formula & space group & system & functional & remark & result & experiment \\
\hline
monoclinic Hf2 S2 Se4 Zr1 & Cm, #8 & - & PBE+D3(BJ) & - & enthalpy of formation -1.45 eV per atom & - \\
Ruddlesden-Popper Ba2PbO4 & I4/mmm & (001) surface, 13.3 Å film & GGA-PBEsol & - & ionization potential 4.06 eV & - \\
rhombohedral Ba1 Hf1 O2 & R3m, #160 & (11$\bar{2}$0) face, slab thickness = 7.3 Å & GGA-PBEsol & - & EA 2.28 eV & - \\
orthorhombic niobia & Pmmn, #59 & (0 1 0) face, slab thickness = 19.3 Å & GGA-PBEsol & - & calculated E$_{gap}$ 1.12 eV & bulk Nb2O5 (phase not stated): band gap = 3.48 eV \\
monoclinic Ir1 Si2 Ti1 & P2$_{1}$/m, #11 & (0 1 0) face, slab thickness = 4.0 Å & GGA-PBEsol & - & WF 4.92 eV & - \\
rhombohedral C1 Ge1 Sn2 & R3m, #160 & - & PET-OMat-S (machine-learned potential) & - & arithmetic mean of the Voigt and Reuss shear moduli 29.49 GPa; polycrystalline Young's modulus (Hill) 76.30 GPa; elastic modulus C$_{11}$ 95.64 GPa; elastic modulus C$_{12}$ 42.08 GPa; elastic modulus C$_{13}$ 39.52 GPa; elastic modulus C$_{33}$ 124.3 GPa & - \\
ZrSiO4 & I41/amd & (110) surface, 9.3 Å film & HSE06@PBE & - & calculated E$_{gap}$ 6.53 eV & bulk ZrSiO4 (body-centred tetragonal, I41/amd): band gap = 6.5 eV (approximate experimental value) \\
3R-tantalum disulphide & - & ultrathin sheet, 2 layers thick & PBE+D3(BJ) & - & WF 5.94 eV & TaS2 (P63/mmc): work function = 5.6 eV \\
InGaTe2 & I222 & - & GGA-PBE & - & calculated E$_{gap}$ 0.00 eV & - \\
trigonal ordered Hg$_{0.5}$Zn$_{0.5}$S & P3m1, #156 & (11$\bar{2}$0) face, slab thickness = 5.9 Å & GGA-PBEsol & - & ionization potential 5.99 eV & - \\
monoclinic Fe1 S4 Ti2 & C2/m, #12 & (1 1 0) face, slab thickness = 9.5 Å & RPBE & doubtful & average DOS within approximately ±0.2 eV of the Fermi level 0.678 states/eV per atom & - \\
B2 LaZn & - & (1 1 0) face, slab thickness = 8.0 Å & GGA-PBE & - & average DOS within approximately ±0.2 eV of the Fermi level 0.897 states/eV per atom & - \\
tetragonal Ge2 Ru2 Th1 & I4/mmm, #139 & Sn dopant on a Ge site (SnGe), site fraction 1/10 & GGA-PBEsol & - & average DOS within approximately ±0.4 eV of the Fermi level 0.502 states/eV per atom & - \\
orthorhombic Bi1 O2 Sc1 Se1 & Cmcm, #63 & - & rev-vdW-DF2 & doubtful: the cell and its end members may not have kept one structure & formation energy referenced to the I4/mmm phases of Bi$_{2}$O$_{2}$Se and Sc$_{2}$O$_{2}$Se 41.77 meV atom⁻¹ & - \\
hexagonal Hf1 Mo1 N2 & P$\bar{6}$m2, #187 & (11$\bar{2}$0) face, slab thickness = 3.6 Å & GGA-PBE & - & average DOS within approximately ±0.2 eV of the Fermi level 0.614 states/eV per atom & - \\
orthorhombic Pt1 Si2 Zr1 & Pmc2$_{1}$, #26 & (0 1 0) face, slab thickness = 13.9 Å & GGA-PBEsol & - & average DOS within approximately ±0.2 eV of the Fermi level 0.668 states/eV per atom & - \\
hcp zirconium & - & neutral lattice vacancy (VZr), 36-atom host supercell & GGA-PBE & - & average DOS within approximately ±0.4 eV of the Fermi level 1.150 states/eV per atom & - \\
Th1 Tl3 & - & (111)-oriented slab, ca. 11 Å thick, outermost thorium exchanged for lanthanum & LDA & doubtful & average DOS within approximately ±0.2 eV of the Fermi level 0.648 states/eV per atom & - \\
orthorhombic Br1 Ge1 P1 Pb1 & Pmn2$_{1}$, #31 & - & rev-vdW-DF2 & - & enthalpy of formation -0.43 eV per atom & - \\
orthorhombic ordered BiSI$_{0.5}$Cl$_{0.5}$ & Pmn2$_{1}$, #31 & - & GW (G₀W₀@PBE) & - & calculated E$_{gap}$ 2.60 eV & - \\
rhombohedral Co1 Ni1 Si4 & R$\bar{3}$m, #166 & neutral native Co interstitial (Co$_{i}$), pure-element reservoirs, 24-atom supercell & LDA & doubtful: it includes the strain energy of another functional's geometry & defect formation enthalpy ΔH$_{f}$ 0.02 eV & - \\
germanium monophosphide & - & Si dopant on a Ge site (SiGe) (site 3 of 3) in a sheet, site fraction 1/18 & GGA-PBEsol & - & calculated largest energy gap near the Fermi level 1.601 eV; calculated occupied-unoccupied gap 1.601 eV & - \\
trigonal Fe1 H8 Mg2 Sr1 & P$\bar{3}$m1, #164 & (10$\bar{1}$0) face, slab thickness = 7.8 Å & GGA-PBE & doubtful & EA 2.24 eV & - \\
rhombohedral antimony arsenide & R3m, #160 & neutral interstitial C (C$_{i}$), 32-atom host supercell & r²SCAN & - & greatest distance moved by any host atom 0.805 Å & - \\
theta-Al$_{2}$Cu & - & Li dopant on a Cu site (LiCu), site fraction 1/8 & GGA-PBEsol & - & average DOS within approximately ±0.4 eV of the Fermi level 0.344 states/eV per atom & - \\
C49-titanium disilicide & - & (0 0 1) face, slab thickness = 3.6 Å & BLYP & - & average DOS within approximately ±0.2 eV of the Fermi level 0.763 states/eV per atom & - \\
monoclinic Ge2 Hf3 N8 Si1 & C2/m, #12 & - & GGA-PBEsol & doubtful: the cell and its end members may not have kept one structure & formation energy referenced to the R$\bar{3}$m phases of Ge$_{5}$SiN$_{8}$ and Hf$_{5}$SiN$_{8}$ 122.5 meV atom⁻¹ & - \\
tetragonal ordered Al$_{0.5}$Ga$_{0.5}$N & P$\bar{4}$m2, #115 & neutral Ga vacancy defect (VGa), 32-atom host supercell & r²SCAN & doubtful: the cell, or its vacuum, may be too small for this result & avg. 1NN radial relaxation around the defect (+ outward, − inward) 0.489 Å; greatest distance moved by any host atom 0.806 Å & - \\
L10 IrV & - & (1 1 0) face, slab thickness = 9.6 Å & r²SCAN & doubtful: it includes the strain energy of another functional's geometry & E$_{surf}$ 3.20 J m-2 & - \\
monoclinic Hg1 Te6 Zn5 & Cm, #8 & - & GGA-PBEsol & - & softest optical mode frequency at q = 0 (negative if unstable) 33.36 cm⁻¹ & - \\
ordered PtSe$_{1.25}$S$_{0.25}$Te$_{0.5}$ & - & ultrathin sheet & GGA-PBE & doubtful & EA 4.36 eV & - \\
tetragonal Si8 Ta1 W3 & P4/mmm, #123 & Nb dopant on a W site (NbW) (site 2 of 2), site fraction 1/6 & r²SCAN & - & cell parameter a 4.573 Å; lattice constant c 7.932 Å; ⟨d$_{NN}$⟩ (dopant site, 10-fold coordination) 2.666 Å; per-atom volume change ΔV/V$_{0}$ 1.071 % & - \\